First-principles data

Calculations on monoclinic Y5O7 (C2/m) with r2SCAN meta-GGA yield a lattice constant a of 10.99 Å, a lattice constant b of 3.255 Å, a lattice constant c of 9.520 Å, a density of 5.641 g/cm³, a mean distance to the nearest neighbour of 2.271 Å and a β of the conventional cell of 105.9 °.
With r2SCAN meta-GGA, we obtain for monoclinic NaSr2Fe2N3 (C2/c) a lattice constant a of 6.502 Å, a lattice constant b of 11.44 Å, a lattice constant c of 7.034 Å, a density of 4.469 g/cm³, a mean distance to the nearest neighbour of 2.108 Å and a β of the conventional cell of 90.48 °.
With r2SCAN meta-GGA, we obtain for tetragonal InGaAsSb (P4/mmm) a lattice constant a of 4.025 Å, a lattice constant c of 5.837 Å, a density of 6.696 g/cm³, a mean distance to the nearest neighbour of 2.846 Å, a shortest distance from In to its first shell of neighbours of 2.846 Å and a longest distance from In to its first shell of neighbours of 2.918 Å.
With HSE06+D3, we obtain for orthorhombic C2HgN2O2 (Cmce) (at 1.5 gigapascals) a lattice constant a of 5.398 Å, a lattice constant b of 10.67 Å, a lattice constant c of 7.172 Å, a density of 4.578 g/cm³, a mean distance to the nearest neighbour of 1.301 Å and a shortest distance from Hg to its first shell of neighbours of 2.022 Å. As measured, C2HgN2O2 (fulminate, Cmce) at ambient pressure has a density of 4.42 g/cm³. As measured, C2HgN2O2 (Cmce) has a = 5.47, b = 10.376, c = 7.7 Å (295 K, X-ray diffraction, on the paper's own axes).
Calculations on rhombohedral NaBiTi2O6 (R3) (ε_biax = -1.2% in the (0001) plane) with r2SCAN meta-GGA yield a lattice constant a of 5.399 Å, a lattice constant c of 13.73 Å, a density of 6.089 g/cm³, a mean distance to the nearest neighbour of 1.965 Å, a shortest distance from Bi to its first shell of neighbours of 2.320 Å and a longest distance from Bi to its first shell of neighbours of 2.415 Å. In experiments on unstrained Na0.5Bi0.5TiO3 (alloy, rhombohedral perovskite, R3c), the density is 6.01 g/cm³ (ceramic, X-ray density, powder XRD Rietveld).
With HSE06 hybrid DFT, we obtain for Sr3V2O8 (R-3m) (+1% biaxial strain in the (10-10) plane) a lattice constant a of 5.617 Å, a lattice constant c of 20.26 Å, a density of 4.392 g/cm³, a mean distance to the nearest neighbour of 1.883 Å, a shortest distance from O to its first shell of neighbours of 1.684 Å and a longest distance from O to its first shell of neighbours of 1.710 Å. As measured, unstrained Sr3V2O8 (trigonal R-3m) has a = 5.622, c = 20.115 Å (300 K, powder XRD).
Calculations on orthorhombic Al2InAs3 (Cmc21) (ε_[001] = +0.75%, uniaxial) with HSE06 hybrid DFT yield a lattice constant a of 12.29 Å, a lattice constant b of 7.098 Å, a lattice constant c of 6.792 Å, a density of 4.413 g/cm³, a mean distance to the nearest neighbour of 2.488 Å and a shortest distance from In to its first shell of neighbours of 2.640 Å.
With r2SCAN meta-GGA, we obtain for trigonal SrCaCu2As2 (P-3m1) (ε_[0001] = -0.75%, uniaxial) a lattice constant a of 4.212 Å, a lattice constant c of 8.193 Å, a density of 5.339 g/cm³, a mean distance to the nearest neighbour of 2.677 Å, a shortest distance from Ca to its first shell of neighbours of 3.097 Å and a longest distance from Ca to its first shell of neighbours of 3.121 Å.
Calculations on HfNi6Ge6 (P6/mmm) (-0.75% biaxial strain in the (0001) plane) with r2SCAN meta-GGA yield a lattice constant a of 5.030 Å, a lattice constant c of 7.752 Å, a density of 9.447 g/cm³, a mean distance to the nearest neighbour of 2.446 Å, a shortest distance from Ni to its first shell of neighbours of 2.420 Å and a longest distance from Ni to its first shell of neighbours of 2.611 Å.
Calculations on tetragonal RbMnBi (P4/nmm) with DFT (PBEsol) (remark: not the ground state) yield a lattice constant a of 4.772 Å, a lattice constant c of 8.610 Å, a density of 5.917 g/cm³ and a mean distance to the nearest neighbour of 3.112 Å. Experiment gives it a = 4.785 Å (powder, 4.2 K, neutron diffraction).
With HSE06 hybrid DFT, we obtain for orthorhombic Al2TiO5 (Pnnm) (ε_biax = +1% in the (010) plane) a lattice constant a of 7.912 Å, a lattice constant b of 8.136 Å, a lattice constant c of 5.870 Å, a density of 3.196 g/cm³, a mean distance to the nearest neighbour of 1.827 Å and a shortest distance from Ti to its first shell of neighbours of 1.772 Å. In the lab, unstrained Al2TiO5 (Cmcm) shows a density of 3.7 g/cm³.
With r2SCAN meta-GGA, we obtain for rhombohedral BeCd6Te7 (R3) a lattice constant a of 12.00 Å, a lattice constant c of 11.13 Å, a density of 5.656 g/cm³ and a mean distance to the nearest neighbour of 2.702 Å.
Calculations on tetragonal VNbO4 (P-421m) with r2SCAN meta-GGA yield a lattice constant a of 4.679 Å, a lattice constant c of 6.036 Å, a density of 5.223 g/cm³, a mean distance to the nearest neighbour of 1.962 Å and a shortest distance from V to another atom of 1.968 Å.
Calculations on trigonal MoSiO2 (P3m1) (at 1 gigapascals) with r2SCAN+rVV10 yield a lattice constant a of 2.735 Å, a lattice constant c of 7.008 Å, a density of 5.708 g/cm³, a mean distance to the nearest neighbour of 1.887 Å, a shortest distance from Si to its first shell of neighbours of 1.719 Å and a longest distance from Si to its first shell of neighbours of 1.719 Å.
With r2SCAN meta-GGA, we obtain for rhombohedral ordered Cd0.8Zn0.2O (R3m) a lattice constant a of 3.503 Å, a lattice constant c of 43.83 Å, a density of 6.365 g/cm³, a mean distance to the nearest neighbour of 2.129 Å, a shortest distance from Cd to its first shell of neighbours of 2.187 Å and a longest distance from Cd to its first shell of neighbours of 2.209 Å.
Calculations on monoclinic Sr3MoO6 (C2/m) (ε_[010] = -0.75%, uniaxial) with HSE06 hybrid DFT yield a lattice constant a of 10.08 Å, a lattice constant b of 5.853 Å, a lattice constant c of 5.982 Å, a density of 5.122 g/cm³, a mean distance to the nearest neighbour of 2.085 Å and a shortest distance from Mo to its first shell of neighbours of 1.912 Å.